Calculated properties

Crystal, Space group, Case, Theory, Remark, Result, measured
Zr2CSi, Pmmn, -, GGA-PBEsol, -, density of states N(E) averaged over approximately EF ± 0.2 eV 0.268 states/eV per atom, -
lutetium pyrosilicate (Lu2Si2O7), No. 12, on the lattice of Sc2Si2O7, GGA-PBEsol, -, conduction-band effective mass 0.47 m0, -
MoCr3, Cmmm, "+3% uniaxial strain along [010], other dimensions held", GGA-PBEsol, -, density of states N(E) averaged over approximately EF ± 0.2 eV 0.792 states/eV per atom; average band velocity magnitude at EF 4.593 10⁵ m/s; total energy per atom referenced to zero strain 14.50 meV per atom; longitudinal stress in uniaxial tension (+) or compression (−) 12.22 GPa, -
zinc metastannate (ZnSnO3), No. 155, -, GGA-PBEsol, -, bulk modulus B 171 GPa, -
cobalt chromite (CoCr2O4), No. 216, -2.25% biaxial strain in the (111) plane, r²SCAN, -, maximum site-projected spin moment 2.893 μ_B; total energy per atom referenced to zero strain 12.47 meV per atom; direction-averaged in-plane stress σip (positive for tension) -8.459 GPa, -
In4NPAs2, No. 160, -, GGA-PBEsol, -, ΔHf 0.0 eV atom⁻¹, -
hexagonal gallium(III) nitride, -, +1.5% biaxial strain in the (0001) plane, GW (G0W0@PBE), -, calculated band-gap energy 2.6 eV, unstrained GaN (P63mc): band gap 3.39 eV (bulk)
YCuOTe, Pmm2, -, SevenNet-0 (machine-learned potential), without LO-TO splitting, highest Γ-point phonon frequency 368 1/cm, -
intermetallic CoPt, No. 221, -, GGA-PBEsol, -, volume per atom 13 Å³ per atom, CoPt (P4/mmm): volume 13.34 Å³/atom (diffraction)
InGaTe2 (indium gallium telluride), No. 187, -, PBE+D3(BJ), -, bulk modulus B 25 GPa, -
wurtzite lanthanum nitride, -, -, r²SCAN, -, single-crystal elastic constant C33 81.16 GPa; single-crystal elastic constant C44 40.17 GPa; isotropic Poisson ratio (VRH) 0.391; vL (polycrystal) 4.487 km/s; polycrystalline shear wave velocity 1.900 km/s; Debye temperature (elastic) 228.5 K, "LaN (B1, Fm-3m): Debye temperature 300 K (calorimetric, computed per mole of metal atoms only, low-temperature specific heat)"
Ti2V2Si3Ge, No. 6, -, GGA-PBEsol, -, density of states N(E) averaged over approximately EF ± 0.2 eV 0.698 states/eV per atom, -
zirconium monochloride (ZrCl), No. 166, -, PBE+D3(BJ), doubtful, density of states N(E) averaged over approximately EF ± 0.2 eV 0.240 states/eV per atom, -
ReSTe, No. 160, -, r2SCAN+rVV10, without LO-TO splitting, highest Γ-point phonon frequency 381 1/cm, -
magnesium silicide (Mg2Si), No. 225, -, r2SCAN+D3(BJ), -, isotropic Poisson ratio (VRH) 0.162; vL (polycrystal) 8.056 km/s; polycrystalline shear wave velocity 5.116 km/s; Debye temperature (elastic) 609.8 K, "Poisson's ratio 0.18, Debye temperature 578 K (from elastic constants, from measured elastic constants)"
ScInN2 (scandium indium nitride), No. 156, -, GGA-PBE, -, arithmetic mean of the Voigt and Reuss shear moduli 46.65 GPa; Hill Young's modulus EH 124.5 GPa; single-crystal elastic constant C11 207.0 GPa; single-crystal elastic constant C12 106.9 GPa; single-crystal elastic constant C13 90.23 GPa, -